Computed values

At the DFT (r2SCAN) level, tetragonal SrTiO3 [I4/mcm] (+1% uniaxial strain along [001]) (remark: without LO-TO splitting) shows a highest optical phonon frequency at Γ of 827 cm^-1. In experiments on unstrained SrTiO3 (cubic perovskite, Pm-3m), the highest zone-centre phonon is 544 cm⁻¹ (single crystal, 300 K, infrared ellipsometry). At the MACE-MPA-0 (machine-learned potential) level, ordered AuTa$_{0.5}$Nb$_{0.5}$S$_3$ [Pmc2$_1$, No. 26] (remark: doubtful: it relaxed to a cell whose proportions differ from the given one's by over 8%; without LO-TO splitting) shows a highest optical phonon frequency at Γ of 411 cm^-1. At the SevenNet-0 (machine-learned potential) level, Cd2AsBr [No. 156] (remark: without LO-TO splitting) shows a highest optical phonon frequency at Γ of 196 cm^-1. At the PET-MAD-S 1.6 (machine-learned potential) level, Na$_3$ScAs$_2$ [Cmmm, No. 65] (remark: doubtful: it relaxed to a cell whose proportions differ from the given one's by over 8%; without LO-TO splitting) shows a highest optical phonon frequency at Γ of 249 cm^-1. According to DFT (LDA), Al$_3$V$_3$N$_8$ [P$\bar{6}$, No. 174] (remark: without LO-TO splitting) has a highest optical phonon frequency at Γ of 954 cm^-1. At the r2SCAN+D3(BJ) level, ordered WS$_{0.5}$Se$_{0.5}$Te [P3m1, No. 156] (remark: without LO-TO splitting) shows a highest optical phonon frequency at Γ of 395 cm^-1. According to PBE+D3(BJ), MoSSe [P$\bar{3}$m1, No. 164] (+3% uniaxial deformation along [0001]) (remark: without LO-TO splitting) has a highest optical phonon frequency at Γ of 438 cm^-1. Experimentally, MoSSe (Janus 2H-type monolayer, P3m1) has a highest zone-centre phonon of 444 cm⁻¹ (monolayer, 10 K, Raman). At the DFT (LDA) level, MoCo [P4/mmm] (remark: without LO-TO splitting) shows a highest optical phonon frequency at Γ of 241 cm^-1. According to Tersoff (force field), Ge7Si [Amm2] (+4.5% shear strain between [001] and [100]) (remark: without LO-TO splitting) has a highest optical phonon frequency at Γ of 428 cm^-1. According to PET-MAD-S 1.6 (machine-learned potential), Cs$_2$TeBrF$_6$ [Fm$\bar{3}$m, No. 225] (remark: without LO-TO splitting) has a highest optical phonon frequency at Γ of 469 cm^-1. According to r2SCAN+rVV10, 1T-TiS$_2$ (remark: without LO-TO splitting) has a highest optical phonon frequency at Γ of 380 cm^-1. According to MACE-MPA-0 (machine-learned potential), LaMn$_2$Li$_3$ [P6/mmm, No. 191] (remark: not the ground state; without LO-TO splitting) has a highest optical phonon frequency at Γ of 471 cm^-1. At the PET-OMAD-S (machine-learned potential) level, wurtzite Si$_{0.5}$Ge$_{0.5}$ [P6$_3$mc, No. 186] (remark: without LO-TO splitting) shows a highest optical phonon frequency at Γ of 400 cm^-1. In experiments on Si0.5Ge0.5 (diamond-type random alloy, Fd-3m), the highest zone-centre phonon is 490 cm⁻¹ (film, 300 K, Raman scattering). According to DFT-PBE, ordered Ga$_{0.5}$Al$_{0.5}$Sb [P$\bar{4}$m2, No. 115] (+3% uniaxial deformation along [110]) (remark: without LO-TO splitting) has a highest optical phonon frequency at Γ of 309 cm^-1. At the DFT-PBE level, ZrGe [Fm$\bar{3}$m, No. 225] (remark: without LO-TO splitting) shows a highest optical phonon frequency at Γ of 241 cm^-1. At the DFT-PBEsol level, PbSi$_7$C$_8$ [P3m1, No. 156] (at a pressure of 5 GPa) (remark: without LO-TO splitting) shows a highest optical phonon frequency at Γ of 954 cm^-1.